DFT results

| Compound | Symmetry | observed | Method | V/N [Å^3/atom] |
|---|---|---|---|---|
| Hf3N6Ti2Zr | C2/m, monoclinic | - | SevenNet-0 (machine-learned potential) | 11.2 |
| CaF4Mg | P4/mmm, tetragonal | - | DFT-PBEsol | 11.6 |
| CdCl3Rb | Pm-3m, cubic | CdCl3Rb (Pnma): volume = 26.90 Å³/atom (diffraction) | SevenNet-l3i5+D3(BJ) (machine-learned potential) | 28.5 |
| LiNaNbO6Ta | R3, rhombohedral | - | DFT-r2SCAN | 11.3 |